First-principles data

Fe3O4 (Cmcm) / r²SCAN+U, with HSE06's ε∞ / static dielectric constant: 43.5; vs observed: Fe3O4 (magnetite, Fd-3m): static permittivity = 20 (298 K)
zinc-blende gallium(III) antimonide (F-43m) / r2SCAN / electron effective mass: 0.03 electron masses; vs observed: electron mass = 0.039 m_e
antiperovskite Mn3NiN (Pm-3m) / r²SCAN+DMFT at 600 K with a fixed double counting, paramagnetic, with an assumed rate for phonons / resistivity at 600 K by DMFT: 190 μΩ cm / Seebeck coefficient at 600 K by DMFT: 1.5 μV/K
LiMg2Ag2(150) surface (Cmcm) / r2SCAN / surface energy: 0.93 J/m²